{"formula": "Zr2TiIr3Bi3", "sg": "I-4m2", "xc": "r2SCAN", "shear modulus μ [GPa]": 58, "elastic modulus (E) [GPa]": 154}
{"formula": "Sb₂O₂ClF", "sg": "Pc, monoclinic", "xc": "r²SCAN+rVV10", "shear modulus μ [GPa]": 12, "elastic modulus (E) [GPa]": 30}
{"formula": "Bi4Sc2In6Ga4O21", "sg": "Cm", "xc": "r2SCAN", "shear modulus μ [GPa]": 49, "elastic modulus (E) [GPa]": 130}
{"formula": "MgSi₈C₈", "sg": "P6̄m2, hexagonal", "xc": "PBEsol", "shear modulus μ [GPa]": 167, "elastic modulus (E) [GPa]": 392}
{"formula": "Ni₁₇O₄(AsO₆)₂(AsO₄)₄", "sg": "P2/m, monoclinic", "xc": "r²SCAN+U", "shear modulus μ [GPa]": 79, "elastic modulus (E) [GPa]": 203}
{"formula": "KBiTi₂O₆", "sg": "Pma2, orthorhombic", "xc": "r2SCAN", "shear modulus μ [GPa]": 35, "elastic modulus (E) [GPa]": 88, "observed": "KBiTi2O6 (alloy, P4mm): Young's modulus 120 GPa (dynamic mechanical analysis)"}
{"formula": "TbNiGeH₂", "sg": "P6₃/mmc, hexagonal", "xc": "r2SCAN", "shear modulus μ [GPa]": 74, "elastic modulus (E) [GPa]": 183}
{"formula": "Cr₂Mn₆Cu₃Al₈Si₁₀", "sg": "I4/mmm, tetragonal", "xc": "r2SCAN", "shear modulus μ [GPa]": 131, "elastic modulus (E) [GPa]": 317}
{"formula": "ErZr2TaRu4", "sg": "P4/mmm", "xc": "r2SCAN", "shear modulus μ [GPa]": 90, "elastic modulus (E) [GPa]": 233}
{"formula": "Al₂S₃", "sg": "Imm2, orthorhombic", "xc": "r2SCAN", "shear modulus μ [GPa]": 24, "elastic modulus (E) [GPa]": 59}
{"formula": "Sr₂RhO₄", "sg": "I4₁/acd, tetragonal", "xc": "r2SCAN", "shear modulus μ [GPa]": 59, "elastic modulus (E) [GPa]": 153}
{"formula": "WSi₂As₄", "sg": "R3m, rhombohedral", "xc": "r2SCAN", "shear modulus μ [GPa]": 25.4, "elastic modulus (E) [GPa]": 62}
{"formula": "RbAsCl6", "sg": "F-43m", "xc": "r²SCAN+rVV10", "shear modulus μ [GPa]": 5, "elastic modulus (E) [GPa]": 14}
{"formula": "CdMnO₂", "sg": "R3̄m, rhombohedral", "xc": "r²SCAN+U", "shear modulus μ [GPa]": 57, "elastic modulus (E) [GPa]": 153}
{"formula": "Sc₂Zr₂O", "sg": "Fd3̄m, cubic", "xc": "r²SCAN+rVV10", "shear modulus μ [GPa]": 36, "elastic modulus (E) [GPa]": 97}
{"formula": "ordered Sn₀.₅Ge₀.₅Te", "sg": "R3m, rhombohedral", "xc": "r2SCAN", "shear modulus μ [GPa]": 13, "elastic modulus (E) [GPa]": 32}
{"formula": "B4O3N2", "sg": "C2/c", "xc": "r²SCAN+rVV10", "shear modulus μ [GPa]": 66, "elastic modulus (E) [GPa]": 160}
{"formula": "NaAg₃Sc₄S₈", "sg": "R3̄m, rhombohedral", "xc": "r2SCAN", "shear modulus μ [GPa]": 30, "elastic modulus (E) [GPa]": 81}
{"formula": "TlAgO₂", "sg": "P6₃/mmc, hexagonal", "xc": "r²SCAN+rVV10", "shear modulus μ [GPa]": 17, "elastic modulus (E) [GPa]": 48}
{"formula": "Ag₃Ga₃W₂O₁₂", "sg": "Ia3̄d, cubic", "xc": "r²SCAN+U", "shear modulus μ [GPa]": 46, "elastic modulus (E) [GPa]": 122}
{"formula": "Os₂ZrSn", "sg": "Fm3̄m, cubic", "xc": "r2SCAN", "shear modulus μ [GPa]": 120, "elastic modulus (E) [GPa]": 308}
{"formula": "TlGe2BO6", "sg": "I41/a", "xc": "r2SCAN", "shear modulus μ [GPa]": 32, "elastic modulus (E) [GPa]": 83}
{"formula": "VO", "sg": "Cmcm, orthorhombic", "xc": "r²SCAN+U", "shear modulus μ [GPa]": 109, "elastic modulus (E) [GPa]": 274}
{"formula": "MgNb₂N₃", "sg": "P6₃22, hexagonal", "xc": "r2SCAN", "shear modulus μ [GPa]": 202, "elastic modulus (E) [GPa]": 488}
{"formula": "Cu₃VSeS₃", "sg": "Cmc2₁, orthorhombic", "xc": "r²SCAN+rVV10", "shear modulus μ [GPa]": 28, "elastic modulus (E) [GPa]": 70}
{"formula": "Bi₆Mo₂TeO₁₈", "sg": "Pc, monoclinic", "xc": "r2SCAN", "shear modulus μ [GPa]": 51, "elastic modulus (E) [GPa]": 116}
{"formula": "Zn₃TiSn₂N₆", "sg": "Pmc2₁, orthorhombic", "xc": "r2SCAN", "shear modulus μ [GPa]": 67, "elastic modulus (E) [GPa]": 177}
{"formula": "TaNiGa", "sg": "Cmcm", "xc": "r2SCAN", "shear modulus μ [GPa]": 117, "elastic modulus (E) [GPa]": 295}
{"formula": "Lu₂PSe", "sg": "P6₃/mmc, hexagonal", "xc": "r²SCAN+rVV10", "shear modulus μ [GPa]": 65, "elastic modulus (E) [GPa]": 159}
{"formula": "Ta₂Nb₈O₇", "sg": "P4/mmm, tetragonal", "xc": "r2SCAN", "shear modulus μ [GPa]": 94, "elastic modulus (E) [GPa]": 250}
{"formula": "Zn2SiO4", "sg": "I-42d", "xc": "r2SCAN", "shear modulus μ [GPa]": 46.7, "elastic modulus (E) [GPa]": 127}
{"formula": "AgAlTe₃", "sg": "Pnma, orthorhombic", "xc": "r2SCAN", "shear modulus μ [GPa]": 14, "elastic modulus (E) [GPa]": 36}